Simulation summary

Formula & Space group & Case & Method & Remark & Result & experiment \\
\hline
NaLi₂MoO₄ & I4̄2m, tetragonal & - & r2SCAN+rVV10 & - & highest spin magnetic moment among all atomic sites 0.736 μB & - \\
K₂PuCl₆ & C2/m, monoclinic & - & HSE12 & - & highest spin magnetic moment among all atomic sites 4.233 μB & - \\
K₂RuF₆ & P3̄m1, trigonal & - & HSE06 & - & highest spin magnetic moment among all atomic sites 1.657 μB & - \\
CrAlF₆ & P4/mmm, tetragonal & magnetic ordering: UUD & WC & - & highest spin magnetic moment among all atomic sites 2.694 μB; energy relative to the ferromagnetically initialized state -39.12 meV per Cr atom & - \\
MnC₁₈N₅H₁₆O₄ & P1̄, triclinic & ε_[001] = +3%, uniaxial & r2SCAN & - & highest spin magnetic moment among all atomic sites 3.645 μB & - \\
Co₂Pt & C2/m, monoclinic & 90° spiral spin structure & LDA & - & highest spin magnetic moment among all atomic sites 1.375 μB; total energy relative to the calculation initialised with parallel magnetic moments 213.8 meV per Co atom & - \\
La₂CoCrO₆ & R3̄, rhombohedral & - & PBEsol+U+SOC & - & highest spin magnetic moment among all atomic sites 2.519 μB; maximum absolute site-resolved orbital moment m_orb 0.021 μB & - \\
RbCuMnTe₂ & I4̄m2, tetragonal & - & SCAN+rVV10 & - & highest spin magnetic moment among all atomic sites 4.285 μB & - \\
VCdBr₄ & C2/m, monoclinic & parallel spin alignment & PBEsol+U & - & highest spin magnetic moment among all atomic sites 2.608 μB & - \\
SrCuO₂ & Cmcm, orthorhombic & - & HSE06 & - & highest spin magnetic moment among all atomic sites 0.747 μB & - \\
Ba₂LaRuO₆ & R3̄, rhombohedral & +3% strain along the [0001] axis, no transverse cell relaxation & mBJ & - & highest spin magnetic moment among all atomic sites 2.122 μB & unstrained Ba2LaRuO6 (P-1): ordered moment 1.96 μB (powder, for Ru, neutron diffraction) \\
Fe₂As₂N₃Br₃ & P1, triclinic & - & LDA & - & highest spin magnetic moment among all atomic sites 2.866 μB & - \\
Fe2TeSe6 & P42/mnm & - & HSEsol & - & highest spin magnetic moment among all atomic sites 3.157 μB & - \\
NdPd₂Sn₂ & I4/mmm, tetragonal & ε_[100] = -1%, uniaxial & PBEsol & - & highest spin magnetic moment among all atomic sites 3.180 μB; total energy per atom referenced to zero strain -0.194 meV per atom; uniaxial tensile stress (negative in compression) -0.569 GPa & - \\
CrB₂ & Cmmm, orthorhombic & ↑↓↑↓ spin order & MGGAC & - & highest spin magnetic moment among all atomic sites 2.078 μB & CrB2 (P6/mmm): ordered moment 0.5 μB (for Cr, in a cycloidal order, by neutron scattering, on a very thin sample) \\
VTe2 & P63mc & at 2 GPa & rev-vdW-DF2+SOC & doubtful & highest spin magnetic moment among all atomic sites 0.645 μB & - \\
HfVO₄ & P4̄2₁m, tetragonal & - & HSE06 & - & highest spin magnetic moment among all atomic sites 0.996 μB & - \\
C₁₄H₂₂CuN₄ & P1̄, triclinic & under 1 GPa & SOGGA11 & - & highest spin magnetic moment among all atomic sites 0.563 μB & - \\
BaMn₂NP & Cmcm, orthorhombic & under 10 GPa & mBEEF & not the ground state; doubtful: the result may owe much to the strain of another method's geometry & highest spin magnetic moment among all atomic sites 2.193 μB & - \\
ErAl2 & Fd-3m & +1.6% biaxial strain in the (001) plane & PBEsol & - & highest spin magnetic moment among all atomic sites 2.477 μB; mean in-plane normal stress in the tension-positive convention 2.194 GPa & unstrained ErAl2 (C15, Fd-3m): ordered moment 8.3 μB (for Er, neutron diffraction) \\
K₂CrSiO₅ & Pmmn, orthorhombic & - & r2SCAN & - & highest spin magnetic moment among all atomic sites 2.020 μB & - \\
Y3CoAlS7 & P63 & - & r2SCAN & - & highest spin magnetic moment among all atomic sites 1.862 μB & - \\
Ta₂VSnSe₈ & P3m1, trigonal & ε_[112̄0] = -2%, uniaxial & HSE06 & - & highest spin magnetic moment among all atomic sites 1.741 μB & - \\
W2MoVTe8 & P3m1 & -1.5% biaxial strain in the (0001) plane & MS0 & - & highest spin magnetic moment among all atomic sites 1.107 μB & - \\
CaMnCl₄ & P2/m, monoclinic & - & r2SCAN & - & highest spin magnetic moment among all atomic sites 4.540 μB & - \\
MnMoIr6 & P-6m2 & spins parallel & rMS-RPBEl & - & highest spin magnetic moment among all atomic sites 3.092 μB & - \\
Nb₂RuIrO₈ & Imm2, orthorhombic & (001) plane strained biaxially by +1% & HSE06 & - & highest spin magnetic moment among all atomic sites 0.811 μB & - \\
CdVF₆ & Fm3̄m, cubic & AFM stacking of FM (001) layers & r2SCAN & - & highest spin magnetic moment among all atomic sites 0.947 μB & - \\
FeGaO₃ & P6₃/mmc, hexagonal & - & SCAN+rVV10 & - & highest spin magnetic moment among all atomic sites 4.178 μB & FeGaO3 (Pna21): ordered moment 3.9 μB (for Fe, Fe1 site) \\
AgMnInTe3 & Cm & spins up-up-down & r2SCAN & - & highest spin magnetic moment among all atomic sites 4.370 μB; energy relative to the solution from a ferromagnetic initial guess -22.11 meV per Mn atom & - \\
Cs₂FeBrF₆ & I4/mmm, tetragonal & AFM stacking of FM (110) layers & N12-SX & - & highest spin magnetic moment among all atomic sites 4.237 μB & - \\
ErNiAs & F4̄3m, cubic & - & PBEsol+U & - & highest spin magnetic moment among all atomic sites 2.985 μB & - \\